compound & symmetry & method & remark & result & lab value \\
\hline
Sr3CdO4 & No. 221 & r²SCAN & - & volume 16.1 Å^3/atom & - \\
Sr2RhO4 (distrontium rhodate) & No. 139 & r²SCAN+DMFT at 600 K & - & magnetic-ion share of the DMFT DOS at the gap edge where that share is smaller (0 if gapless or if a wide band sets the gap) 0.00 % & - \\
LuCu6O8 & Fm-3m & r²SCAN+U & - & K0 144 GPa & - \\
Y3Ir(111) surface & No. 62 & r²SCAN & - & work function Φ 2.93 eV & - \\
Ni2TiO4 (nickel orthotitanate) & No. 227 & r²SCAN+U & - & K0 196 GPa & - \\
Sc3SbTe3 & No. 47 & r²SCAN & - & magnetization M 0.00 μB/atom & - \\
Pt5Cu4 & No. 164 & r²SCAN & - & formation energy per atom -0.17 eV/atom & - \\
TbAgGa2(101) surface & No. 62 & r²SCAN & - & specific surface energy 1.23 J m-2 & - \\
Cd2OS & No. 33 & r²SCAN+U & - & G 17 GPa; modulus of elasticity in tension 47 GPa & - \\
Ti2Cu3(110) surface & No. 139 & r²SCAN & - & work function Φ 4.37 eV & - \\
ZnRhF6 & R-3 & r²SCAN & - & G 26 GPa; modulus of elasticity in tension 63 GPa & - \\
cubic perovskite strontium manganite & - & r²SCAN & - & maximum atomic magnetic moment μ_max 2.39 μ_B; magnetisation μ0M 0.00 T; E(lowest non-FM order) − E(FM) -107 meV per magnetic atom & ordered moment = 2.6 μB (for Mn, 77 K, neutron diffraction) \\
Na3PdIn3O8 & No. 12 & r²SCAN & - & G 50 GPa; modulus of elasticity in tension 127 GPa & - \\
LiTiO2 & No. 141 & r²SCAN & - & G 126 GPa; modulus of elasticity in tension 304 GPa & - \\
BaIBr (barium bromoiodide) & No. 62 & HSE & - & calculated minimum direct band gap 4.44 eV & band gap = 5.58 eV (measured exciton peak) \\
Ca5Ga3 & I4/mcm & r²SCAN & the magnetic order is undecided & magnetization M 0.02 μB/atom & - \\